Calculated properties

- Ti₄C₂SnP (No. 187): PET-OMAD-S (machine-learned potential) elastic constant C44 125.1 GPa, Hill-averaged Poisson ratio 0.232, longitudinal sound velocity vl (polycrystalline) 7.121 km/s, vt (polycrystal) 4.207 km/s, θD from the mean sound velocity 584.8 K
- InGa2P3 (I-4m2): DFT-HSE06 volume per atom 22.0 Å³/atom
- Pd₈CuCo (No. 65): DFT-PBEsol (remark: without LO-TO splitting) highest phonon wavenumber at q = 0 (without LO–TO splitting) 238 cm-1
- Si₂Ge₃C (No. 44), under 20 GPa: DFT-PBEsol volume per atom 15.3 Å³/atom
- SnTiO₄ (No. 141): DFT-r2SCAN volume per atom 12.1 Å³/atom
- WKCsO₂F₄ (No. 8): PBEsol+SOC calculated Eg^dir 2.786 eV
- InB₃N₄ (No. 8): DFT-r2SCAN unit-cell parameter a 9.467 angstrom, unit cell dimension b 2.651 angstrom, lattice constant c 5.708 angstrom, D_calc 4.870 g/cm^3, average nearest-neighbour interatomic distance 1.566 angstrom, lattice angle β of the conventional cell 104.6 °
- GaS (No. 166): PBEsol+D3(BJ) ΔE relative to R3m 7.00 meV per atom
- NbW3 (Immm), at 8 GPa: HISS calculated electronic band gap 0.00 eV
- VHf₂CN₂ (No. 44): SevenNet-l3i5 (machine-learned potential) (remark: not the ground state) min. optical phonon freq. at Γ (imag. as negative) 100.7 cm-1
- Pb3Ge4S3Se4 (R3m): BLYP formation energy -0.45 eV atom⁻¹
- Ge₂S₃ (No. 148): r²SCAN+rVV10 min. optical phonon freq. at Γ (imag. as negative) 89.26 cm-1
- Hg₃MgTe₄ (No. 115): N12 volume per atom 34.8 Å³/atom
- LiCu2VS4 (P-42m): DFT (LDA) calculated electronic band gap 0.96 eV
- In₃CuN₂S₂ (No. 115): HSE12s volume per atom 18.1 Å³/atom
- tetragonal TiPbO₃ (No. 99), ε_biax = +1.5% in the (110) plane: DFT-HSE06 (remark: doubtful: it relaxed to a cell whose proportions differ from the given one's by over 8%) calculated electronic band gap 3.20 eV
- MgZnTe2 (Pmc21), -2.4% biaxial strain in the (100) plane: DFT-r2SCAN total (electronic + ionic) dielectric constant 8.6
- half-Heusler PtTiGe, under uniaxial strain of +2% in the [111] direction, other dimensions fixed: DFT-HSE06 calculated electronic band gap 1.55 eV
- Cu3Au-type Ir₃V: DFT-HSE06 volume per atom 13.6 Å³/atom; vs experiment: volume = 13.83 Å³/atom (diffraction)
- delta-Al₃Pd₂, under 3 GPa: DFT-PBEsol calculated electronic band gap 0.00 eV
- Cs2CaCd2S4 (C2/m): BLYP electron band mass 0.29 m_0
- CuNaS (No. 194): DFT (LDA) calculated electronic band gap 0.43 eV
- Na2BF5 (I41/amd): DFT-PBEsol total (electronic + ionic) dielectric constant 4.5
- CuPd₂Sc (No. 123): DFT-r2SCAN volume per atom 15.0 Å³/atom
- Sn₂Pb₂SeSTe₂ (No. 10): PET-OMat-S (machine-learned potential) (remark: doubtful: the cell and its end members may not have kept one structure) ΔE_mix vs. P2/m PbSnSeTe and P2/m PbSnSTe 5.370 meV per atom
- TiMnCoSn (F-43m): LAK formation energy 0.08 eV atom⁻¹
- Sn₂CdO₅ (No. 63): DFT (LDA) (remark: doubtful: it includes the strain energy of another functional's geometry) formation energy -1.60 eV atom⁻¹
- RuO₂ (No. 136), +3% (110) biaxial strain, out-of-plane dimension fixed: DFT-PBEsol min. optical phonon freq. at Γ (imag. as negative) 175.2 cm-1
- CuNaC₂ (No. 123), ε_biax = -1% in the (110) plane: DFT-r2SCAN energy difference ΔE with respect to the unstrained lattice 2.757 meV per atom, mean in-plane stress σ∥ (positive = tensile) -2.659 GPa
- MgNbAl4 (F-43m): DFT-r2SCAN min. optical phonon freq. at Γ (imag. as negative) 113.1 cm-1
- Ag3PdAl3 (I4mm): DFT-r2SCAN volume per atom 15.9 Å³/atom
- TiGeO₄ (No. 65), +1.5% strain applied along the [001] axis: DFT-HSE06 calculated electronic band gap 2.83 eV